First-principles data

trigonal GeBi2Sb2Te7 in P-3m1 | rev-vdW-DF2 (remark: doubtful: the gap is so narrow that the bands may be inverted) | electron effective mass m* 0.10 m_0
perovskite potassium zinc fluoride, uniaxial strain ε = +2% along [001] | DFT (PBEsol) | average volume per atom 13 Å3/atom [experiment: unstrained KZnF3 (Pm-3m): volume 13.29 Å³/atom (diffraction)]
orthorhombic AlBN2 in Pmmn | optB88-vdW | electron effective mass m* 0.63 m_0
rhombohedral MgZn3O4 in R3m, uniaxial strain ε = +2% along [1-100] | DFT (PBEsol) | unit cell dimension a 3.270 Å | unit-cell parameter c 31.36 Å | ρ_calc 4.957 g cm⁻³ | mean nearest-neighbor separation 1.974 Å | shortest Mg–X distance (X in the first shell) 1.967 Å | longest Mg bond length in the first coordination shell 1.979 Å
NiAs-type chromium monotelluride, -1.2% biaxial strain parallel to (11-20) | DFT (PBEsol) | average volume per atom 20 Å3/atom [experiment: unstrained CrTe (P63/mmc): volume 21.31 Å³/atom (diffraction)]
RhIr2NbO8 in Imm2 | DFT (PBEsol) | DOS within ~0.4 eV of EF 0.348 states/eV per atom
NaLi2F3 in P2/m, +1% biaxial strain in the (010) plane | DFT (PBEsol) | average volume per atom 10 Å3/atom
rhombohedral HfTiCSi in R3m | r2SCAN meta-GGA | computed energy gap 0.0 eV
L12 Pd3Fe in Pm-3m | r2SCAN meta-GGA | C44 100.5 GPa | maximum atom-resolved spin moment 3.508 Bohr magnetons | νH 0.326 | longitudinal wave velocity of the polycrystalline aggregate 5.166 km/s | shear sound speed (polycrystalline) 2.626 km/s | Debye temperature derived from elastic moduli 360.1 K [experiment: C44 90 GPa (L12 ordered (Cu3Au type), 80 K), ordered moment 2.73 μB (ordered AuCu3 type, for Fe)]
rock-salt sodium fluoride, uniaxial strain ε = +1% along [110] | PBE0@PBE | computed minimum direct energy gap 8.979 eV [experiment: unstrained NaF (Fm-3m): band gap 11.5 eV]
hexagonal CoNi4Pd5 in P-6m2 | EAM (force field) | C44 36.21 GPa | νH 0.363 | longitudinal wave velocity of the polycrystalline aggregate 4.610 km/s | shear sound speed (polycrystalline) 2.139 km/s | Debye temperature derived from elastic moduli 303.1 K
trigonal Ta3Nb4WC4 in P3m1 | DFT (PBEsol) | computed energy gap 0.0 eV
rhombohedral InAl3P2Sb2 in R3m | SevenNet-0 (machine-learned potential) | bulk modulus B0 53 GPa
monoclinic In8N7Sb in Cm | DFT (PBE) | DOS within ~0.4 eV of EF 0.089 states/eV per atom
monoclinic In2P3 in C2/m | DFT (PBEsol) | average of the 2 shortest interatomic distances from the In site 2.730 Å
rhombohedral TaWMoN3 in R3, +0.75% biaxial strain parallel to (0001) | PET-MAD-S 1.6 (machine-learned potential) | lowest optical phonon frequency at Γ (imaginary shown as negative) 153.1 cm⁻¹
trigonal Zn2PI in P3m1 | PBE+D3(BJ) (remark: doubtful) | average high-frequency dielectric constant 7.375 | direction-averaged n(0) 2.716
HfMo2N3 in P-6m2 | DFT (PBE) | ρ_calc 10.66 g cm⁻³ | mean nearest-neighbor separation 2.212 Å | unit cell dimension a 2.939 Å | unit-cell parameter c 17.17 Å
orthorhombic BaSrZr2O6 in Pmm2, uniaxial strain ε = -1.5% along [010] | DFT (PBEsol) | longest Sr bond length in the first coordination shell 3.245 Å | strain averaged over the two transverse directions 0.382 %
rhombohedral TiBiSc2O6 in R3 | DFT (PBE) | maximum atom-resolved spin moment 0.155 Bohr magnetons
monoclinic GeSiN2O in Cm, -2.4% biaxial strain parallel to (001) | AM05 | energy relative to the unstrained structure 13.54 meV atom⁻¹ | mean in-plane normal stress in the tension-positive convention -6.961 GPa
hexagonal WCrP2I2 in P-6m2 | rev-vdW-DF2 | ΔEf 0.2 eV atom⁻¹
hexagonal strontium digallide (SrGa2) in P6/mmm | TPSS | DOS within ~0.2 eV of EF 0.450 states/eV per atom | mean Fermi velocity ⟨vF⟩ 5.391 10⁵ m/s
YGaAl4N6 in Cm | PET-OMAD-S+D3(BJ) (machine-learned potential) | bulk modulus B0 177 GPa
trigonal CuAl2CGe in P3m1 | DFT (PBEsol) | DOS within ~0.2 eV of EF 0.253 states/eV per atom
tetragonal Pb3S2Se in I4/mmm, +2.4% biaxial strain parallel to (001) | WC | electron effective mass m* 0.15 m_0
hexagonal calcium hydride iodide (CaHI) in P6_3/mmc | WC | computed minimum direct energy gap 3.348 eV
BaMnGe in P4/nmm, -2.4% biaxial strain in the (001) plane | DFT (PBE) | average volume per atom 29 Å3/atom [experiment: unstrained BaMnGe (P4/nmm): volume 26.73 Å³/atom (diffraction)]
monoclinic Mg4SSe2Te in Cm | BLYP | ΔEf -1.4 eV atom⁻¹
Zn3Sc2O6 in R3m | r2SCAN meta-GGA (remark: doubtful: it includes the strain energy of another functional's geometry) | ΔEf -2.6 eV atom⁻¹
Ca3PF3 in Pm-3m | DFT (PBE) | C44 27.63 GPa | νH 0.216 | longitudinal wave velocity of the polycrystalline aggregate 6.320 km/s | shear sound speed (polycrystalline) 3.803 km/s | Debye temperature derived from elastic moduli 451.8 K
monoclinic Sn2GeSi5 in Cm | DFT (PBEsol) | average volume per atom 24 Å3/atom